{"compound": "SrCuAlS3", "space_group": "Cmcm", "method": "HSE06", "calculated smallest direct gap [eV]": 1.98}
{"compound": "barium hafnium telluride (BaHfTe₃)", "space_group": "Pnma", "method": "r²SCAN+rVV10", "mean atomic volume [Å³/atom]": 33.2}
{"compound": "gadolinium yttrium gold oxide (GdY₂AuO₄)", "space_group": "P4/mmm", "method": "PBE", "magnetic moment [μB per atom]": 0.87}
{"compound": "La₄Fe₂As₃O₄", "space_group": "I4/mmm", "method": "r2SCAN", "enthalpy of formation [eV/atom]": -2.36}
{"compound": "VOF", "space_group": "Pmn2₁", "method": "r²SCAN+U fit to orders, Monte Carlo", "TC (energy-mapping method) [K]": 303}
{"compound": "Eu3Cr2O7", "space_group": "I4/mmm", "method": "r2SCAN", "crystal density [g/cm^3]": 7.75, "energy relative to competing phases [meV/atom]": 14, "E_coh [eV/atom]": 5.73, "Fermi-level density of states [per eV per atom]": 1.17}
{"compound": "iron palladium fluoride (Fe₄PdF₁₅)", "space_group": "C2", "method": "r²SCAN+U", "mean atomic volume [Å³/atom]": 12.6}
{"compound": "lanthanum gold antimonide (LaAu₂Sb)", "space_group": "P6₃/mmc", "method": "r2SCAN", "mean atomic volume [Å³/atom]": 24.3}
{"compound": "sodium manganese iron fluoride (NaMnFeF₇)", "space_group": "Imma", "method": "r²SCAN+U", "maximum magnetic moment on an individual atom [μ_B]": 4.08, "saturation magnetic polarisation Js [T]": 0.08, "min(E_non-FM) − EFM [meV per magnetic atom]": -53}
{"compound": "molybdenum boride (MoB)", "space_group": "I4₁/amd", "system": "compare: elements", "method": "LDA", "V_LDA [Å³/atom]": 9.99, "E_f (LDA) [eV/atom]": -0.556, "expt.": "volume 10.23 Å³/atom (diffraction), formation enthalpy -104 kJ/mol (at 298 K)"}
{"compound": "LaRhO3", "space_group": "Pnma", "method": "HSE06", "calculated smallest direct gap [eV]": 2.14, "expt.": "band gap 1.6 eV"}
{"compound": "Ca₃Fe₂O₅Br₂", "space_group": "Imm2", "method": "r²SCAN linear response, Monte Carlo", "AFM transition temperature T_N from linear-response Jij [K]": 629}